Calculated properties

r²SCAN, harmonic run on GaAg₂Te₂I (I4̄m2), element: Ag finished: frequency of the lowest-lying optic mode at the Brillouin-zone centre (r²SCAN, imaginary taken as negative) = 25 cm-1, highest optical phonon frequency at the Gamma point calculated with r2SCAN without LO/TO splitting = 222 cm-1, minimum r2SCAN phonon frequency at cell-doubling zone-boundary points (negative if imaginary) = 16 cm-1, max. imag. phonon freq. (r2SCAN, listed as negative, 0 if none) = 0 cm-1, highest frequency in the r²SCAN phonon dispersion = 226 cm-1, mode-averaged phonon frequency ω_avg from the r2SCAN meta-GGA = 99 cm-1
r²SCAN, harmonic run on Bi₂RuZr₆ (P6̄2m), at: A finished: frequency of the lowest-lying optic mode at the Brillouin-zone centre (r²SCAN, imaginary taken as negative) = 77 cm-1, highest optical phonon frequency at the Gamma point calculated with r2SCAN without LO/TO splitting = 214 cm-1, minimum r2SCAN phonon frequency at cell-doubling zone-boundary points (negative if imaginary) = -23 cm-1, max. imag. phonon freq. (r2SCAN, listed as negative, 0 if none) = -23 cm-1, highest frequency in the r²SCAN phonon dispersion = 217 cm-1, lowest phonon at A (negative if imaginary) by r2SCAN = -23 cm⁻¹
r²SCAN+rVV10, harmonic run on ScGeS₃ (R3̄) finished: frequency of the lowest-lying optic mode at the Brillouin-zone centre (r²SCAN, imaginary taken as negative) = 105 cm-1, highest optical phonon frequency at the Gamma point calculated with r2SCAN without LO/TO splitting = 385 cm-1, minimum r2SCAN phonon frequency at cell-doubling zone-boundary points (negative if imaginary) = 30 cm-1, max. imag. phonon freq. (r2SCAN, listed as negative, 0 if none) = 0 cm-1, highest frequency in the r²SCAN phonon dispersion = 414 cm-1, mode-averaged phonon frequency ω_avg from the r2SCAN meta-GGA = 230 cm-1
r²SCAN, harmonic run on LuLiO₂ (I4₁/amd) finished: frequency of the lowest-lying optic mode at the Brillouin-zone centre (r²SCAN, imaginary taken as negative) = 121 cm-1, highest optical phonon frequency at the Gamma point calculated with r2SCAN without LO/TO splitting = 525 cm-1, minimum r2SCAN phonon frequency at cell-doubling zone-boundary points (negative if imaginary) = 65 cm-1, max. imag. phonon freq. (r2SCAN, listed as negative, 0 if none) = 0 cm-1, highest frequency in the r²SCAN phonon dispersion = 695 cm-1, mode-averaged phonon frequency ω_avg from the r2SCAN meta-GGA = 299 cm-1
r²SCAN, harmonic run on ThTe (Pm3̄m) finished: frequency of the lowest-lying optic mode at the Brillouin-zone centre (r²SCAN, imaginary taken as negative) = 113 cm-1, highest optical phonon frequency at the Gamma point calculated with r2SCAN without LO/TO splitting = 113 cm-1, minimum r2SCAN phonon frequency at cell-doubling zone-boundary points (negative if imaginary) = 74 cm-1, max. imag. phonon freq. (r2SCAN, listed as negative, 0 if none) = 0 cm-1, highest frequency in the r²SCAN phonon dispersion = 128 cm-1, mode-averaged phonon frequency ω_avg from the r2SCAN meta-GGA = 99 cm-1
r²SCAN, harmonic run on half-Heusler HfCoSb (F-43m), element: Sb finished: frequency of the lowest-lying optic mode at the Brillouin-zone centre (r²SCAN, imaginary taken as negative) = 180 cm-1, highest optical phonon frequency at the Gamma point calculated with r2SCAN without LO/TO splitting = 236 cm-1, minimum r2SCAN phonon frequency at cell-doubling zone-boundary points (negative if imaginary) = 89 cm-1, max. imag. phonon freq. (r2SCAN, listed as negative, 0 if none) = 0 cm-1, highest frequency in the r²SCAN phonon dispersion = 287 cm-1, mode-averaged phonon frequency ω_avg from the r2SCAN meta-GGA = 174 cm-1
r²SCAN, harmonic run on AlB₂ (P6/mmm) finished: frequency of the lowest-lying optic mode at the Brillouin-zone centre (r²SCAN, imaginary taken as negative) = 300 cm-1, highest optical phonon frequency at the Gamma point calculated with r2SCAN without LO/TO splitting = 993 cm-1, minimum r2SCAN phonon frequency at cell-doubling zone-boundary points (negative if imaginary) = 172 cm-1, max. imag. phonon freq. (r2SCAN, listed as negative, 0 if none) = 0 cm-1, highest frequency in the r²SCAN phonon dispersion = 1017 cm-1, mode-averaged phonon frequency ω_avg from the r2SCAN meta-GGA = 508 cm-1 [measured: highest zone-centre phonon 980 cm⁻¹ (hexagonal AlB2-type, Raman scattering)]
r²SCAN, harmonic run on Li6Ba (P4/mmm), element: Ba finished: frequency of the lowest-lying optic mode at the Brillouin-zone centre (r²SCAN, imaginary taken as negative) = 26 cm-1, highest optical phonon frequency at the Gamma point calculated with r2SCAN without LO/TO splitting = 356 cm-1, minimum r2SCAN phonon frequency at cell-doubling zone-boundary points (negative if imaginary) = -90 cm-1, max. imag. phonon freq. (r2SCAN, listed as negative, 0 if none) = -90 cm-1, highest frequency in the r²SCAN phonon dispersion = 356 cm-1
r²SCAN, harmonic run on Cs2ZrF6 (P-3m1) finished: frequency of the lowest-lying optic mode at the Brillouin-zone centre (r²SCAN, imaginary taken as negative) = 57 cm-1, highest optical phonon frequency at the Gamma point calculated with r2SCAN without LO/TO splitting = 568 cm-1, minimum r2SCAN phonon frequency at cell-doubling zone-boundary points (negative if imaginary) = 41 cm-1, max. imag. phonon freq. (r2SCAN, listed as negative, 0 if none) = 0 cm-1, highest frequency in the r²SCAN phonon dispersion = 569 cm-1, mode-averaged phonon frequency ω_avg from the r2SCAN meta-GGA = 204 cm-1
r²SCAN+rVV10, harmonic run on SrTl₂I₄ (I4/mmm) finished: frequency of the lowest-lying optic mode at the Brillouin-zone centre (r²SCAN, imaginary taken as negative) = 28 cm-1, highest optical phonon frequency at the Gamma point calculated with r2SCAN without LO/TO splitting = 94 cm-1, minimum r2SCAN phonon frequency at cell-doubling zone-boundary points (negative if imaginary) = 12 cm-1, max. imag. phonon freq. (r2SCAN, listed as negative, 0 if none) = 0 cm-1, highest frequency in the r²SCAN phonon dispersion = 124 cm-1, mode-averaged phonon frequency ω_avg from the r2SCAN meta-GGA = 58 cm-1
r²SCAN+rVV10, harmonic run on PdPtHfS6 (P3m1) finished: frequency of the lowest-lying optic mode at the Brillouin-zone centre (r²SCAN, imaginary taken as negative) = 24 cm-1, highest optical phonon frequency at the Gamma point calculated with r2SCAN without LO/TO splitting = 346 cm-1, minimum r2SCAN phonon frequency at cell-doubling zone-boundary points (negative if imaginary) = 14 cm-1, max. imag. phonon freq. (r2SCAN, listed as negative, 0 if none) = 0 cm-1, highest frequency in the r²SCAN phonon dispersion = 355 cm-1, mode-averaged phonon frequency ω_avg from the r2SCAN meta-GGA = 238 cm-1
r²SCAN+rVV10, harmonic run on ZnBeGe2N4 (Pc), element: Ge finished: frequency of the lowest-lying optic mode at the Brillouin-zone centre (r²SCAN, imaginary taken as negative) = 142 cm-1, highest optical phonon frequency at the Gamma point calculated with r2SCAN without LO/TO splitting = 815 cm-1, minimum r2SCAN phonon frequency at cell-doubling zone-boundary points (negative if imaginary) = 110 cm-1, max. imag. phonon freq. (r2SCAN, listed as negative, 0 if none) = 0 cm-1, highest frequency in the r²SCAN phonon dispersion = 880 cm-1, mode-averaged phonon frequency ω_avg from the r2SCAN meta-GGA = 478 cm-1
r²SCAN, harmonic run on TmIr3B2 (P6/mmm) finished: frequency of the lowest-lying optic mode at the Brillouin-zone centre (r²SCAN, imaginary taken as negative) = 22 cm-1, highest optical phonon frequency at the Gamma point calculated with r2SCAN without LO/TO splitting = 654 cm-1, minimum r2SCAN phonon frequency at cell-doubling zone-boundary points (negative if imaginary) = 37 cm-1, max. imag. phonon freq. (r2SCAN, listed as negative, 0 if none) = 0 cm-1, highest frequency in the r²SCAN phonon dispersion = 747 cm-1, mode-averaged phonon frequency ω_avg from the r2SCAN meta-GGA = 235 cm-1
r²SCAN, harmonic run on Li2PtH2 (Immm) finished: frequency of the lowest-lying optic mode at the Brillouin-zone centre (r²SCAN, imaginary taken as negative) = 286 cm-1, highest optical phonon frequency at the Gamma point calculated with r2SCAN without LO/TO splitting = 2117 cm-1, minimum r2SCAN phonon frequency at cell-doubling zone-boundary points (negative if imaginary) = 47 cm-1, max. imag. phonon freq. (r2SCAN, listed as negative, 0 if none) = 0 cm-1, highest frequency in the r²SCAN phonon dispersion = 2117 cm-1, mode-averaged phonon frequency ω_avg from the r2SCAN meta-GGA = 574 cm-1
r²SCAN, harmonic run on NiLi₂H₅ (P4/mmm) finished: frequency of the lowest-lying optic mode at the Brillouin-zone centre (r²SCAN, imaginary taken as negative) = 151 cm-1, highest optical phonon frequency at the Gamma point calculated with r2SCAN without LO/TO splitting = 1914 cm-1, minimum r2SCAN phonon frequency at cell-doubling zone-boundary points (negative if imaginary) = -52 cm-1, max. imag. phonon freq. (r2SCAN, listed as negative, 0 if none) = -52 cm-1, highest frequency in the r²SCAN phonon dispersion = 1945 cm-1
r²SCAN+rVV10, harmonic run on SnLa₃C (Pm3̄m) finished: frequency of the lowest-lying optic mode at the Brillouin-zone centre (r²SCAN, imaginary taken as negative) = 77 cm-1, highest optical phonon frequency at the Gamma point calculated with r2SCAN without LO/TO splitting = 220 cm-1, minimum r2SCAN phonon frequency at cell-doubling zone-boundary points (negative if imaginary) = 25 cm-1, max. imag. phonon freq. (r2SCAN, listed as negative, 0 if none) = 0 cm-1, highest frequency in the r²SCAN phonon dispersion = 407 cm-1, mode-averaged phonon frequency ω_avg from the r2SCAN meta-GGA = 128 cm-1
r²SCAN, harmonic run on WReAl (P4/nmm) finished: frequency of the lowest-lying optic mode at the Brillouin-zone centre (r²SCAN, imaginary taken as negative) = 115 cm-1, highest optical phonon frequency at the Gamma point calculated with r2SCAN without LO/TO splitting = 417 cm-1, minimum r2SCAN phonon frequency at cell-doubling zone-boundary points (negative if imaginary) = 59 cm-1, max. imag. phonon freq. (r2SCAN, listed as negative, 0 if none) = 0 cm-1, highest frequency in the r²SCAN phonon dispersion = 422 cm-1, mode-averaged phonon frequency ω_avg from the r2SCAN meta-GGA = 215 cm-1
r²SCAN, harmonic run on AcLaO₃ (P3m1) finished: frequency of the lowest-lying optic mode at the Brillouin-zone centre (r²SCAN, imaginary taken as negative) = 90 cm-1, highest optical phonon frequency at the Gamma point calculated with r2SCAN without LO/TO splitting = 443 cm-1, minimum r2SCAN phonon frequency at cell-doubling zone-boundary points (negative if imaginary) = 52 cm-1, max. imag. phonon freq. (r2SCAN, listed as negative, 0 if none) = 0 cm-1, highest frequency in the r²SCAN phonon dispersion = 536 cm-1, mode-averaged phonon frequency ω_avg from the r2SCAN meta-GGA = 241 cm-1
r²SCAN, harmonic run on Na2TaSbO6 (P21/c), element: Sb finished: frequency of the lowest-lying optic mode at the Brillouin-zone centre (r²SCAN, imaginary taken as negative) = 94 cm-1, highest optical phonon frequency at the Gamma point calculated with r2SCAN without LO/TO splitting = 900 cm-1, minimum r2SCAN phonon frequency at cell-doubling zone-boundary points (negative if imaginary) = 70 cm-1, max. imag. phonon freq. (r2SCAN, listed as negative, 0 if none) = 0 cm-1, highest frequency in the r²SCAN phonon dispersion = 903 cm-1, mode-averaged phonon frequency ω_avg from the r2SCAN meta-GGA = 347 cm-1
r²SCAN, harmonic run on CaNiO3 (R-3c) finished: frequency of the lowest-lying optic mode at the Brillouin-zone centre (r²SCAN, imaginary taken as negative) = -87 cm-1, highest optical phonon frequency at the Gamma point calculated with r2SCAN without LO/TO splitting = 662 cm-1, minimum r2SCAN phonon frequency at cell-doubling zone-boundary points (negative if imaginary) = -44 cm-1, max. imag. phonon freq. (r2SCAN, listed as negative, 0 if none) = -87 cm-1, highest frequency in the r²SCAN phonon dispersion = 662 cm-1
r²SCAN+rVV10, harmonic run on Bi₂LaO₃ (P3̄m1) finished: frequency of the lowest-lying optic mode at the Brillouin-zone centre (r²SCAN, imaginary taken as negative) = 18 cm-1, highest optical phonon frequency at the Gamma point calculated with r2SCAN without LO/TO splitting = 693 cm-1, minimum r2SCAN phonon frequency at cell-doubling zone-boundary points (negative if imaginary) = 11 cm-1, r2SCAN+vdW most imaginary phonon frequency (negative, or 0 if there are no imaginary modes) = 0 cm-1, highest frequency in the r²SCAN phonon dispersion = 693 cm-1, mode-averaged phonon frequency ω_avg from the r2SCAN meta-GGA = 221 cm-1
r²SCAN, harmonic run on Co2NiBe2B (Cmcm), element: Ni finished: frequency of the lowest-lying optic mode at the Brillouin-zone centre (r²SCAN, imaginary taken as negative) = 136 cm-1, highest optical phonon frequency at the Gamma point calculated with r2SCAN without LO/TO splitting = 581 cm-1, minimum r2SCAN phonon frequency at cell-doubling zone-boundary points (negative if imaginary) = 117 cm-1, highest frequency in the r²SCAN phonon dispersion = 591 cm-1, mode-averaged phonon frequency ω_avg from the r2SCAN meta-GGA = 367 cm-1, upper-to-lower edge frequency ratio of the lowest phonon band gap (r2SCAN, 1 if no gap) = 1.16
r²SCAN, harmonic run on NaBO₂ (R3̄c), element: Na finished: frequency of the lowest-lying optic mode at the Brillouin-zone centre (r²SCAN, imaginary taken as negative) = 61 cm-1, highest optical phonon frequency at the Gamma point calculated with r2SCAN without LO/TO splitting = 1582 cm-1, minimum r2SCAN phonon frequency at cell-doubling zone-boundary points (negative if imaginary) = 62 cm-1, max. imag. phonon freq. (r2SCAN, listed as negative, 0 if none) = 0 cm-1, highest frequency in the r²SCAN phonon dispersion = 1589 cm-1, mode-averaged phonon frequency ω_avg from the r2SCAN meta-GGA = 527 cm-1
r²SCAN, harmonic run on CuBe2 (Fd-3m) finished: frequency of the lowest-lying optic mode at the Brillouin-zone centre (r²SCAN, imaginary taken as negative) = 200 cm-1, highest optical phonon frequency at the Gamma point calculated with r2SCAN without LO/TO splitting = 893 cm-1, minimum r2SCAN phonon frequency at cell-doubling zone-boundary points (negative if imaginary) = 139 cm-1, max. imag. phonon freq. (r2SCAN, listed as negative, 0 if none) = 0 cm-1, highest frequency in the r²SCAN phonon dispersion = 893 cm-1, mode-averaged phonon frequency ω_avg from the r2SCAN meta-GGA = 405 cm-1
r²SCAN, harmonic run on Sn₄AlCu₃Rh₈ (Pm3̄m), element: Sn finished: frequency of the lowest-lying optic mode at the Brillouin-zone centre (r²SCAN, imaginary taken as negative) = 82 cm-1, highest optical phonon frequency at the Gamma point calculated with r2SCAN without LO/TO splitting = 283 cm-1, minimum r2SCAN phonon frequency at cell-doubling zone-boundary points (negative if imaginary) = 55 cm-1, max. imag. phonon freq. (r2SCAN, listed as negative, 0 if none) = 0 cm-1, highest frequency in the r²SCAN phonon dispersion = 283 cm-1, mode-averaged phonon frequency ω_avg from the r2SCAN meta-GGA = 161 cm-1
r²SCAN, harmonic run on Be₃Pd (I4/mmm) finished: frequency of the lowest-lying optic mode at the Brillouin-zone centre (r²SCAN, imaginary taken as negative) = 154 cm-1, highest optical phonon frequency at the Gamma point calculated with r2SCAN without LO/TO splitting = 511 cm-1, minimum r2SCAN phonon frequency at cell-doubling zone-boundary points (negative if imaginary) = -100 cm-1, max. imag. phonon freq. (r2SCAN, listed as negative, 0 if none) = -100 cm-1, highest frequency in the r²SCAN phonon dispersion = 564 cm-1
r²SCAN+D4, harmonic run on YSbTe4 (P4mm) finished: frequency of the lowest-lying optic mode at the Brillouin-zone centre (r²SCAN, imaginary taken as negative) = 35 cm-1, highest optical phonon frequency at the Gamma point calculated with r2SCAN without LO/TO splitting = 180 cm-1, minimum r2SCAN phonon frequency at cell-doubling zone-boundary points (negative if imaginary) = -43 cm-1, r2SCAN+vdW most imaginary phonon frequency (negative, or 0 if there are no imaginary modes) = -43 cm-1, highest frequency in the r²SCAN phonon dispersion = 182 cm-1
r²SCAN, harmonic run on TmRhO3 (Pnma) finished: frequency of the lowest-lying optic mode at the Brillouin-zone centre (r²SCAN, imaginary taken as negative) = 35 cm-1, highest optical phonon frequency at the Gamma point calculated with r2SCAN without LO/TO splitting = 622 cm-1, minimum r2SCAN phonon frequency at cell-doubling zone-boundary points (negative if imaginary) = 44 cm-1, max. imag. phonon freq. (r2SCAN, listed as negative, 0 if none) = 0 cm-1, highest frequency in the r²SCAN phonon dispersion = 674 cm-1, mode-averaged phonon frequency ω_avg from the r2SCAN meta-GGA = 351 cm-1
r²SCAN, harmonic run on Be₂Pt₂YC (I4/mmm) finished: frequency of the lowest-lying optic mode at the Brillouin-zone centre (r²SCAN, imaginary taken as negative) = 75 cm-1, highest optical phonon frequency at the Gamma point calculated with r2SCAN without LO/TO splitting = 1043 cm-1, minimum r2SCAN phonon frequency at cell-doubling zone-boundary points (negative if imaginary) = 41 cm-1, max. imag. phonon freq. (r2SCAN, listed as negative, 0 if none) = 0 cm-1, highest frequency in the r²SCAN phonon dispersion = 1071 cm-1, mode-averaged phonon frequency ω_avg from the r2SCAN meta-GGA = 316 cm-1
r²SCAN+rVV10, harmonic run on YB₃O₆ (C2/c) finished: frequency of the lowest-lying optic mode at the Brillouin-zone centre (r²SCAN, imaginary taken as negative) = 110 cm-1, highest optical phonon frequency at the Gamma point calculated with r2SCAN without LO/TO splitting = 1458 cm-1, minimum r2SCAN phonon frequency at cell-doubling zone-boundary points (negative if imaginary) = -39 cm-1, max. imag. phonon freq. (r2SCAN, listed as negative, 0 if none) = -39 cm-1, highest frequency in the r²SCAN phonon dispersion = 1589 cm-1
r²SCAN, harmonic run on ZnLi₂O₂ (P3̄m1) finished: frequency of the lowest-lying optic mode at the Brillouin-zone centre (r²SCAN, imaginary taken as negative) = 174 cm-1, highest optical phonon frequency at the Gamma point calculated with r2SCAN without LO/TO splitting = 587 cm-1, minimum r2SCAN phonon frequency at cell-doubling zone-boundary points (negative if imaginary) = 93 cm-1, max. imag. phonon freq. (r2SCAN, listed as negative, 0 if none) = 0 cm-1, highest frequency in the r²SCAN phonon dispersion = 716 cm-1, mode-averaged phonon frequency ω_avg from the r2SCAN meta-GGA = 383 cm-1
r²SCAN+rVV10, harmonic run on Ga₂MgAs₂S₄ (P3̄m1) finished: frequency of the lowest-lying optic mode at the Brillouin-zone centre (r²SCAN, imaginary taken as negative) = 25 cm-1, highest optical phonon frequency at the Gamma point calculated with r2SCAN without LO/TO splitting = 473 cm-1, minimum r2SCAN phonon frequency at cell-doubling zone-boundary points (negative if imaginary) = 14 cm-1, max. imag. phonon freq. (r2SCAN, listed as negative, 0 if none) = 0 cm-1, highest frequency in the r²SCAN phonon dispersion = 479 cm-1, mode-averaged phonon frequency ω_avg from the r2SCAN meta-GGA = 221 cm-1